DFT results

Compound; Symmetry; System; Theory; Remark; Result; experimental value
NaLaHfPbO₆; F4̄3m; -; r2SCAN; -; formation energy from the elements -2.57 eV/atom; -
Mn₃InC; Pm3̄m; spins ferromagnetic; PBEsol; -; net magnetic moment μ 0.86 Bohr magnetons per atom; -
InGaAlAs₃; Pmm2; -0.75% uniaxial strain along [001]; PBEsol; -; CBM effective mass 0.04 m₀; -
AuCu₅Sn₆; P3̄m1; -1.5% biaxial strain in the (10-10) plane; revPBE; -; DOS near E_F (about ±0.4 eV) 0.312 states/eV per atom; -
Sn₂GeSi; P4̄m2; -; PBEsol; -; softest optical mode frequency at q = 0 (negative if unstable) 57.98 cm⁻¹; -
GaAl₃N₄; P4̄3m; -; CHGNet 0.3.0 (machine-learned potential); -; softest optical mode frequency at q = 0 (negative if unstable) 220.1 cm⁻¹; -
silicon (Si); -; -; LDA; -; "Voigt–Reuss–Hill shear modulus 62.93 GPa; Young's modulus (Voigt–Reuss–Hill average) 154.9 GPa; second-order elastic constant C11 159.8 GPa; second-order elastic constant C12 63.96 GPa; second-order elastic constant C44 75.50 GPa"; shear modulus = 64.1 GPa, Young's modulus = 160 GPa (diamond), C11 = 165 GPa (diamond, single crystal), C12 = 65 GPa (298 K), C44 = 80 GPa (single crystal, 300 K)
Hf₂RuN₃; P3̄m1; -; SevenNet-l3i5 (machine-learned potential); without LO-TO splitting; highest Γ-point phonon frequency 503 cm⁻¹; -
NbSiC₂; P3m1; +1% biaxial strain in the (0001) plane; PBE; -; "cell length a 3.244 Å; c 16.49 Å; crystallographic density D_x 4.809 g/cc; average nearest-neighbor distance 1.974 Å; shortest bond length from C to its first coordination sphere 1.906 Å; largest C–ligand distance in the first coordination shell 2.155 Å"; -
InSb₃Se₄Te₂; R3m; -; PBE+D3(BJ); -; volume per atom 27.5 Å³/atom; -
SiGe; R3̄m; +2% biaxial strain in the (10-10) plane; PET-OMat-S (machine-learned potential); -; volume per atom 22.6 Å³/atom; -
MgLaLuO₄; I4mm; -; PBEsol; -; CBM effective mass 0.54 m₀; -
WMo3S4Se4; P3m1; -1% biaxial strain in the (0001) plane; PBE+D3(BJ); -; volume per atom 18.2 Å³/atom; -
Rb₂ClBr; P4mm; -; PBE; -; CBM effective mass 0.35 m₀; -
sulfur(IV) oxide (SO₂); P4₁2₁2; -; r²SCAN+D3(BJ); -; hole effective mass (harmonic mean over directions) 2.265 m₀; -
Ga₄Te₂SeS; P3m1; -; HSE06@PBE; -; computed band gap 0.48 eV; -
In₃GaAl₂N₆; Cm; +2.4% biaxial strain in the (001) plane; PBEsol; -; volume per atom 13.3 Å³/atom; -
Ge₂VBiS₅; P3m1; at 6 GPa; LDA+U; -; net magnetic moment μ 0.22 Bohr magnetons per atom; -
PbSnF₂Br₂; P4mm; -; LDA; -; softest optical mode frequency at q = 0 (negative if unstable) -38.84 cm⁻¹; -
Sc₄InAlN₆; C2/m; +1% uniaxial strain along [001]; PBE; -; volume per atom 11.3 Å³/atom; -
Ge3Si3N8; C2; +1% biaxial strain in the (010) plane; PBEsol; -; computed direct band gap 2.727 eV; -
cubic BaCl2; Fm-3m; -; PET-MAD-S 1.6+D3(BJ) (machine-learned potential); -; energy per atom referenced to the Pnma structure 1.84 meV/atom; -
MnZn₃; Pm3̄m; -; r2SCAN; "not the ground state; doubtful"; volume per atom 13.9 Å³/atom; volume = 14.38 Å³/atom (diffraction)
Ge₃As₄; P31c; -; SevenNet-l3i5 (machine-learned potential); without LO-TO splitting; highest Γ-point phonon frequency 233 cm⁻¹; -
SnSi₂Ge₃; P3m1; -; r2SCAN; -; "Voigt–Reuss–Hill shear modulus 51.32 GPa; Young's modulus (Voigt–Reuss–Hill average) 124.2 GPa; second-order elastic constant C11 144.8 GPa; second-order elastic constant C12 36.37 GPa; second-order elastic constant C13 29.81 GPa; second-order elastic constant C33 161.5 GPa"; -
cubic perovskite AlBiO3; Pm-3m; at 2.5 GPa; r²SCAN+SOC; -; CBM effective mass 0.22 m₀; -
Cs₂NaInF₆; Fm3̄m; -; PBEsol; -; "cell length a 8.869 Å; crystallographic density D_x 4.927 g/cc; average nearest-neighbor distance 2.324 Å"; a = 8.905 Å (diffraction), density = 4.87 g/cm³ (K2NaCrF6 type, X-ray density)
α-CsPbI3; Pm-3m; at 1 GPa; PBEsol+D3; -; volume per atom 45.6 Å³/atom; CsPbI3 (Pnma) at ambient pressure: volume = 47.46 Å³/atom (295 K, diffraction)
BeMn2S2Se; P3m1; -; PBE; not the ground state; "crystallographic density D_x 3.555 g/cc; average nearest-neighbor distance 2.289 Å; cell length a 3.798 Å; c 9.795 Å; mean bond length between the Mn site and its 4 nearest neighbours 2.451 Å"; -
CsLaO₂; P6₃/mmc; -; MACE-MPA-0 (machine-learned potential); -; formation energy from the elements -2.71 eV/atom; -
CsTlHBr; P4mm; -; PBE; -; average electronic part of the relative permittivity 3.586; -
Cd₆SiGeO₂; Imm2; -; SevenNet-l3i5 (machine-learned potential); without LO-TO splitting; highest Γ-point phonon frequency 272 cm⁻¹; -